Computed values

HSE predicts that trigonal LaLuO$_{6}$Y$_{2}$ (P3m1) has a V/N of 14.0 Å³ per atom.

HSE predicts that tetragonal ordered CdS$_{0.25}$Se$_{0.25}$Te$_{0.5}$ (I$\bar{4}$2m) (remark: doubtful: it includes the strain energy of another functional's geometry) has a heat of formation of -0.64 eV atom⁻¹.

GW (G0W0@HSE06) predicts that tetragonal AgAl$_{2}$CuTe$_{4}$ (I$\bar{4}$) ((100)-plane biaxial strain: +1%) has a computed E$_{gap}$ of 2.26 eV.

HSE06+D3(BJ) gives rhombohedral boron monoselenide (BSe) (R$\bar{3}$m) (lattice fixed to that of BS) (remark: doubtful: a control may not isolate what it is meant to, or may not be quite as described) a computed min. direct gap of 4.440 eV.

HSE predicts that GaAl6P3As4 (C2/m) has a computed E$_{gap}$ of 0.00 eV.

AM05 predicts that cubic BiCsNa$_{2}$ (Fm$\bar{3}$m) has a heat of formation of -0.31 eV atom⁻¹.

GGA-PBEsol predicts that cubic aluminum antimonide (AlSb) (Pa$\bar{3}$) has a V/N of 26.4 Å³ per atom. In experiments on AlSb (F-43m), the volume is 28.86 Å³/atom (diffraction).

evGW@r²SCAN gives InGa4As5 (I-4m2) a computed E$_{gap}$ of 1.26 eV. Experimentally, Ga0.8In0.2As (alloy, F-43m) has a band gap of 1.13 eV (film, 300 K, direct; epitaxial single crystal on (100) GaAs, n = 1e17-1e18 cm-3, electroreflectance).

r²SCAN gives rhombohedral B$_{2}$CaHfO$_{6}$ (R$\bar{3}$c) (remark: without LO-TO splitting) a highest Γ-point phonon frequency of 1253 cm⁻¹.

r²SCAN predicts that tetragonal Ta$_{3}$W$_{2}$Zr (P4/mmm) (+3% [001] uniaxial strain) has an a of 3.228 Å, a unit-cell parameter c of 10.49 Å, a ρ of 15.22 g cm⁻³, a mean nearest-neighbour (NN) spacing of 2.817 Å, a shortest Ta nearest-neighbour distance of 2.754 Å and a maximum distance from Ta to its first-shell neighbors of 3.228 Å.

MACE-MPA-0 (machine-learned potential) predicts that monoclinic Ba$_{2}$O$_{6}$PbSn (C2/m) has a V/N of 15.5 Å³ per atom.

GGA-PBEsol gives tetragonal CuGaHg$_{2}$Se$_{4}$ (I$\bar{4}$2m) a heat of formation of -0.32 eV atom⁻¹.

PBEsol+D3(BJ) gives rhombohedral Ga$_{2}$P$_{2}$Sr (R$\bar{3}$m) a heat of formation of -0.70 eV atom⁻¹.

SevenNet-0 (machine-learned potential) gives trigonal C$_{5}$Nb$_{2}$Si$_{2}$Ta (P3m1) a V/N of 12.7 Å³ per atom.

rev-vdW-DF2 predicts that tetragonal lithium gallium selenide (LiGaSe$_{2}$) (I$\bar{4}$2d) has a heat of formation of -0.90 eV atom⁻¹.

DFT-LDA predicts that Hf2RuNi (P4/mmm) (on the lattice of Hf2RuRh) has a mean density of states in a window of roughly ±0.2 eV centred on E$_{F}$ of 0.703 states/eV per atom and an average Fermi velocity of 3.925 10⁵ m/s.

PET-OMat-S+D3(BJ) (machine-learned potential) predicts that 3R-tungsten disulfide (R3m) (at 2 GPa) has an orientation-averaged phonon thermal conductivity at 300 K of 126.7 W m-1 K-1, a lattice thermal conductivity perpendicular to the c axis at 300 K of 187.6 W m-1 K-1, a lattice thermal conductivity in the c direction at 300 K of 5.058 W m-1 K-1 and a mean κ$_{lat}$ of the monoisotopic crystal at T = 300 K of 177.2 W m-1 K-1. Measurements on WS2 (P63/mmc) at ambient pressure find a thermal conductivity of 53 W/(m K) (bilayer), a thermal conductivity of 124 W/(m K) (in the basal plane, 295 K) and a thermal conductivity of 1.7 W/(m K) (along c, 295 K).

r²SCAN+D3(BJ) gives triclinic As$_{2}$OS (P$\bar{1}$) a heat of formation of -0.40 eV atom⁻¹.

SCAN+rVV10 gives Li2CuPS4 (I-4) a heat of formation of -0.91 eV atom⁻¹.

GGA-PBEsol predicts that monoclinic BaO$_{8}$P$_{2}$Si (C2/m) (at 3 GPa) has a lowest q = 0 optical phonon frequency ν$_{opt}$ (minus sign if imaginary) of 90.12 cm⁻¹, a one-third of the trace of the high-frequency dielectric tensor of 2.957 and a n$_{avg}$ (long-wavelength limit, mean over directions) of 1.720.

GGA-PBEsol predicts that monoclinic Ag$_{5}$Ba$_{2}$BiS$_{3}$Se$_{3}$ (Cm) has a heat of formation of -0.73 eV atom⁻¹.

r²SCAN gives spinel magnesium orthosilicate a lowest q = 0 optical phonon frequency ν$_{opt}$ (minus sign if imaginary) of 213.2 cm⁻¹, an orientation-averaged phonon thermal conductivity at 300 K of 35.73 W m-1 K-1 and a mean κ$_{lat}$ of the monoisotopic crystal at T = 300 K of 36.98 W m-1 K-1. Measurements on Mg2SiO4 (Pnma) find a thermal conductivity of 0.034 W/(cm K) (ceramic, 298 K, sintered, bulk density 2.8 g/cm3).

MGGAC gives orthorhombic BeHg$_{2}$Se$_{2}$Te (Imm2) a hole effective mass (harmonic mean over directions) of 0.254 m₀.

rVV10 predicts that PbMgSSe (P63mc) (at 1 GPa) has a lowest q = 0 optical phonon frequency ν$_{opt}$ (minus sign if imaginary) of 16.22 cm⁻¹.

HSE gives cubic Cd$_{3}$PbS$_{4}$ (Pm$\bar{3}$m) a computed E$_{gap}$ of 0.00 eV.

GGA-PBEsol predicts that SrIr2Ge2 (I4/mmm) has a ρλ along the c-axis of 14.83 10⁻¹⁶ Ω m².

PET-OMat-S (machine-learned potential) predicts that orthorhombic GaMn (Cmcm) (+2.4% shear deformation between [100] and [010]) has a lowest q = 0 optical phonon frequency ν$_{opt}$ (minus sign if imaginary) of 61.01 cm⁻¹.

DFT-LDA gives cubic MgZn$_{2}$Zr (Fm$\bar{3}$m) a mean density of states in a window of roughly ±0.2 eV centred on E$_{F}$ of 0.327 states/eV per atom and an average Fermi velocity of 5.353 10⁵ m/s.

DFT-LDA gives orthorhombic F$_{6}$NO$_{2}$Os (Cmmm) (at 6 GPa) a computed E$_{gap}$ of 0.36 eV.

HSE06+D3(BJ) gives rhombohedral GePTe$_{3}$ (R$\bar{3}$) a heat of formation of 0.10 eV atom⁻¹.

r²SCAN predicts that orthorhombic Al$_{2}$As$_{2}$GaSb (Imm2) ((010)-plane biaxial strain: +2.4%) has an E$_{strain}$ of 12.59 meV/atom and a half-trace of the in-plane stress tensor (compression negative) of 3.313 GPa.

PBEsol+DMFT predicts that orthorhombic PtSi$_{3}$Ti$_{4}$ (Cmmm) has a largest persistent d-electron local moment in the paramagnet of 0.185 Bohr magnetons, a highest instantaneous on-site magnetic moment of the d electrons of 1.631 Bohr magnetons and a quasiparticle mass renormalization of 1.201.